Calculated properties

Formula & Symmetry & System & Method & Theoretical lowest direct band-gap energy E_dir [eV] & experimental value \\
\hline
ordered Hf0.25Zr0.75O2 & No. 121 & (001) in-plane biaxial strain of -3.6%, no out-of-plane cell relaxation & PBE0 & 6.801 & - \\
NaCl-type RbBr & - & - & GW (G0W0@LDA) & 6.681 & band gap = 7.2 eV \\
Sn3TiS3Se5 & No. 156 & (0001) biaxial strain, ε = -0.5% & vdW-DF-cx & 0.374 & - \\
ReO3-type WO3 & - & - & rSCAN & 1.589 & WO3 (P21/c): smallest direct gap = 3.5 eV (direct optical gap, photoelectrochemical) \\
AlLaO3 & No. 140 & - & LDA & 3.579 & AlLaO3 (R-3c): band gap = 5.6 eV (single crystal, optical measurement) \\
Li2S3 & No. 36 & - & r2SCAN+D3(BJ) & 2.314 & - \\
CdCl2 & No. 166 & in the unit cell of CdBr2 & HSE03 & 4.704 & unstrained CdCl2 (R-3m): band gap = 6.4 eV (single crystal, near-normal-incidence reflectance) \\
α-quartz SiO2 & - & - & GW (G0W0@PBEsol) & 9.070 & SiO2 (P42/mnm): optical gap = 8.75 eV (single crystal, 290 K, optical absorption threshold) \\
CdS & No. 186 & in the unit cell of CdSe & HSE06 & 1.919 & unstrained CdS (greenockite, P63mc): band gap = 2.4 eV \\
Hf5S2Se8 & P-3m1 & - & HSE06@PBE & 2.140 & - \\
ordered ZnSn0.5Ge0.5N2 & No. 7 & - & HSE06@PBE & 1.974 & - \\
4H-SiC & - & (0001) in-plane biaxial strain of +3%, no out-of-plane cell relaxation & PBEsol+D3 & 3.136 & unstrained SiC (cubic, F-43m): smallest direct gap = 6.0 eV (300 K) \\
Ti2ThO6 & No. 15 & +0.5% axial strain in the [010] direction & HSE06 & 5.067 & - \\
ZnGeO2 & No. 36 & - & mBJ & 3.231 & - \\
AgLiCs2Cl4 & No. 99 & - & HSE06 & 4.966 & - \\
GeAsSe & - & sheet, ε_biax = +3% in plane & HSE06+D3(BJ) & 2.508 & - \\
CaMg3O8 & R-3 & - & r2SCAN & 4.143 & - \\
Be4TeO7 & No. 216 & - & LDA & 0.999 & - \\
TiHf2S6 & No. 12 & - & MS2 & 0.670 & - \\
SnGa2O4 & Ama2 & +4.5% shear strain between [001] and [100] & HSE06@PBE & 4.092 & - \\
CdGeO3 & No. 167 & (0001) in-plane biaxial strain of +2%, no out-of-plane cell relaxation & HSE06@PBE & 2.235 & - \\
CdY2S4 & No. 227 & under 1.5 GPa & HSE06@PBE & 2.052 & - \\
ordered Ge1.5Si1.5N4 & No. 146 & (10-10) biaxial strain, ε = -1.6% & PBE0@PBE & 5.561 & - \\
Sc3InN4 & C2/m & - & PBEsol & 1.381 & - \\
zinc-blende Si0.5Ge0.5 & - & - & PBE0 & 3.296 & - \\
1T-SnSe2 & P-3m1 & - & GW (G0W0@PBE) & 1.333 & smallest direct gap = 1.97 eV (CdI2 type, single crystal, 77 K, allowed direct transitions, optical absorption edge) \\
cubic TiCaO3 & No. 221 & - & GW (G0W0@PBE) & 3.866 & TiCaO3 (orthorhombic perovskite, Pnma): smallest direct gap = 3.5 eV (Gamma-Gamma, approximate) \\
Al3BiO6 & No. 146 & - & PBE & 2.834 & - \\
SnSb2Te4 & - & sheet, -1% biaxial strain in its plane & rSCAN & 0.769 & - \\
orthorhombic BaI2 & No. 62 & (001) in-plane biaxial strain of +4.5%, no out-of-plane cell relaxation & PBE0@PBE & 5.313 & - \\
Sn6Y3N11 & No. 100 & - & PBEsol & 0.900 & - \\
MoSBr & No. 216 & - & HSE06@PBE & 1.702 & - \\